[SevenNet-l3i5 (machine-learned potential)] rutile SnO2 [P42/mnm], +1% biaxial strain in the (001) plane (remark: without LO-TO splitting): maximum zone-center phonon frequency (no LO-TO splitting) = 707 1/cm [experiment: unstrained SnO2 (rutile, P42/mnm): highest zone-centre phonon 779.5 cm⁻¹ (powder, 80 K, Raman spectroscopy)]
[MACE-MPA-0 (machine-learned potential)] Co4Ti3Al [Im-3m]: aggregate compressional wave velocity VP = 6.087 km s⁻¹, transverse acoustic velocity vT in polycrystalline form = 3.027 km s⁻¹, ΘD (elastic) = 433.3 K
[GGA-PBE] Ti3VO8 [C2/m]: heat of formation = -2.85 eV/atom
[GGA-PBEsol] In3Al2P5 [I-4m2], +2% biaxial strain in the (001) plane: (001) out-of-plane strain = -2.274 %
[PET-OMat-S (machine-learned potential)] AgCu2Sb [F-43m]: lowest ω_opt(Γ) (< 0 if imaginary) = 52.64 1/cm
[DFT-LDA] wurtzite InAs [P6_3mc]: bulk modulus = 61 GPa [experiment: InAs (F-43m): bulk modulus 61 GPa]
[r²SCAN] MnSe [Fm-3m], in the unit cell of MnS: net magnetization = 2.30 μ_B/atom
[GGA-PBE] ordered Si0.5Sn0.5 [Pmma], +1.5% biaxial strain parallel to (001): lowest ω_opt(Γ) (< 0 if imaginary) = 61.48 1/cm
[rVV10] YBr [P-3m1] (remark: doubtful: the cell is unstable against strain in DFT): bulk modulus = 29 GPa
[RPBE] Ba2AlTaO6 [P4/mmm], +1% biaxial strain in the (001) plane (remark: doubtful): hole effective mass mh* harmonically averaged over directions = 1.381 m₀
[r²SCAN] NbW2Mo [P4mm]: DOS near EF (about ±0.2 eV) = 0.412 states/eV per atom, average Fermi velocity = 7.844 10⁵ m/s
[rev-vdW-DF2] Fe3SSe2 [P4/nmm], +0.8% biaxial strain parallel to (001): DOS near EF (about ±0.4 eV) = 0.706 states/eV per atom, degree of spin polarisation around EF = -2.70 %, maximum local spin moment = 0.090 Bohr magnetons, strain energy = 1.110 meV per atom, mean in-plane stress σ∥ (positive = tensile) = 1.400 GPa
[GGA-PBE] rock-salt YBi [Fm-3m]: stiffness matrix element C44 = 19.75 GPa, Poisson's ratio from the Hill-averaged bulk and shear moduli = 0.267, aggregate compressional wave velocity VP = 3.526 km s⁻¹, transverse acoustic velocity vT in polycrystalline form = 1.987 km s⁻¹, ΘD (elastic) = 207.9 K
[GGA-PBEsol] ordered Cd0.25Zn0.75O [Amm2]: ΘD (elastic) = 305.0 K
[MACE-MPA-0 (machine-learned potential)] ordered PbHf0.5Ti0.5O3 [Pmm2]: cell volume per atom = 14.0 Å^3/atom
[PET-MAD-S 1.6 (machine-learned potential)] CuPN2 [I-42d]: heat of formation = -0.29 eV/atom